{"formula": "rhombohedral Al7P2Sb5", "sg": "R3m, no. 160", "xc": "r2SCAN", "computed band gap [eV]": 0.66}
{"formula": "rhombohedral Ru2Pt3", "sg": "R-3m, no. 166", "case": "(0001) in-plane biaxial strain of +1.6%", "xc": "HSE06", "computed band gap [eV]": 0.00}
{"formula": "rhombohedral ordered MoS0.5Se0.5Te", "sg": "R3m, no. 160", "xc": "r2SCAN+rVV10", "computed band gap [eV]": 0.47}
{"formula": "tetragonal ordered In0.6Al0.4P", "sg": "I-4m2, no. 119", "case": "(001) in-plane biaxial strain of -2%", "observed": "In0.6Al0.4P (alloy, P63mc): band gap 2.23 eV (nanostructure, 300 K, photoluminescence)", "xc": "HISS", "computed band gap [eV]": 2.32}
{"formula": "LaAg2GeSi", "sg": "I4mm", "case": "+2.4% biaxial strain in the (001) plane", "xc": "r2SCAN", "computed band gap [eV]": 0.00}
{"formula": "trigonal Mo3S2Se4", "sg": "P-3m1, no. 164", "xc": "HSE12s", "computed band gap [eV]": 0.00}
{"formula": "trigonal AlB2P3", "sg": "P3m1, no. 156", "xc": "WC", "computed band gap [eV]": 0.17}
{"formula": "AgCuMgSnTe4", "sg": "I-4", "xc": "GW (G0W0@HSE06)", "computed band gap [eV]": 0.89}
{"formula": "triclinic AgZn3InSe5", "sg": "P1, no. 1", "xc": "r2SCAN0", "computed band gap [eV]": 2.70}
{"formula": "monoclinic KTlS5", "sg": "Cm, no. 8", "case": "using the RbTlS5 cell parameters", "xc": "WC", "computed band gap [eV]": 1.34}
{"formula": "2H-MoTe2", "sg": "P63/mmc", "case": "-0.5% uniaxial strain along [11-20]", "observed": "unstrained MoTe2 (P63/mmc): band gap 1.0 eV (single crystal, resistivity versus temperature)", "xc": "HSE06", "computed band gap [eV]": 1.21}
{"formula": "Cd4SnTe5", "sg": "Immm", "xc": "HSE06", "computed band gap [eV]": 0.00}
{"formula": "CaCrMnP2", "sg": "I-4m2", "case": "+3% biaxial strain in the (100) plane", "xc": "HSE06", "computed band gap [eV]": 0.00}
{"formula": "cubic SiN2", "sg": "Pa-3, no. 205", "case": "(001) in-plane biaxial strain of +2.4%", "xc": "PBEsol", "computed band gap [eV]": 4.78}
{"formula": "monoclinic Ag2ZnSiSTe3", "sg": "Cm, no. 8", "xc": "HISS", "computed band gap [eV]": 1.35}
{"formula": "MnNi5", "sg": "Cmmm", "xc": "PBEsol", "computed band gap [eV]": 0.00}